Computed values

| Crystal | Space group | experiment | Functional | Formation energy [eV/atom] |
|---|---|---|---|---|
| Li$_4$MnOF$_4$ | I4/mmm | - | r2SCAN+U | -2.89 |
| ScZrZn intermetallic | I4mm | - | r2SCAN | -0.22 |
| NaH$_2$S(SeH) | P2$_1$ | - | rev-vdW-DF2 | -0.33 |
| HfMoSi (hafnium molybdenum silicide) | Pnma | - | r2SCAN | -0.74 |
| BaSn$_4$ intermetallic | P6/mmm | - | r2SCAN | -0.34 |
| calcium hafnate | R3c | CaHfO3 (Pnma): formation enthalpy -433 kcal/mol (298 K) | HSE06 | -3.45 |
| Ca2GeI6 | R-3 | - | r2SCAN+rVV10 | -1.33 |
| ordered CuGa$_{0.5}$Al$_{0.5}$Te$_2$ | I$\bar{4}$ | - | HSE06 | -0.47 |
| Lu$_4$RuTe$_2$ (lutetium ruthenium telluride) | I4/mcm | - | r2SCAN+rVV10 | -0.97 |
| NaIO3 | Pnma | formation enthalpy -481.8 kJ/mol (298.15 K, National Bureau of Standards evaluation of thermochemical measurements) | r2SCAN | -0.96 |
| KCaCeSbO$_6$ | R3 | - | r2SCAN+rVV10 | -2.68 |
| rubidium hexaiodopalladate | C2/m | - | r2SCAN+rVV10 | -0.76 |
| LiNb$_3$P$_4$ (lithium niobium phosphide) | R3m | - | r2SCAN | -0.85 |
| YCdInSn intermetallic | Pmmm | - | r2SCAN | -0.48 |
| AcScSe$_2$S | Cmcm | - | r2SCAN | -2.28 |
| LiPSe$_2$ | Cc | - | HSE06 | -0.57 |
| LiLaCd$_2$ intermetallic | Fm$\bar{3}$m | - | r2SCAN | -0.31 |
| SrMgGe (strontium magnesium germanide) | P4/nmm | - | r2SCAN+rVV10 | -0.65 |
| Hg3O | C2/c | - | rev-vdW-DF2 | -0.14 |
| hafnium oxysulfide | R$\bar{3}$m | - | r2SCAN | -2.77 |
| LiMnAs (lithium manganese arsenide) | R$\bar{3}$m | - | r2SCAN | -0.69 |
| PbSi$_3$O$_8$ | Immm | - | PBE0 | -2.05 |
| half-Heusler YAuPb | - | - | r2SCAN | -0.82 |
| lithium hexafluorozirconate | C2/c | - | r2SCAN | -3.69 |